Simulation summary

crystal	symmetry	system	method	average volume per atom [Å³ per atom]	experimental value
Sr₃Ca₃SnS₈	R-3m	uniaxial strain ∥ [11-20]: +1.5%	r2SCAN+D3(BJ)-ATM	26	-
LiYS₂	I4₁/amd	-	SCAN+rVV10	20	-
ZrTa2Ru	P4mm	-	PET-OMAD-S (machine-learned potential)	17	-
TiTaW2Mo4	P4/mmm	-	r²SCAN	16	-
Sc₆Cu₄AlIn	I4/mmm	-	HSE06	19	-
CsSc₂F₇	Cmmm	-	r²SCAN	15	-
LuSc₃S₄F₄	I4mm	(110)-plane biaxial strain: +1.5%	PBEsol	14	-
Cu₃N	Pm-3m	-	PET-OMAD-S (machine-learned potential)	13	volume 13.87 Å³/atom (diffraction)
TaNb₅N₆	P-62m	-	r2SCAN+D3(BJ)	11	-
NbRuCu	I4mm	-	optB88-vdW	15	-
HfNb₂TiC₄	P2/m	-	TM	11	-
In₃PAsSb	C222₁	-	mBEEF	30	-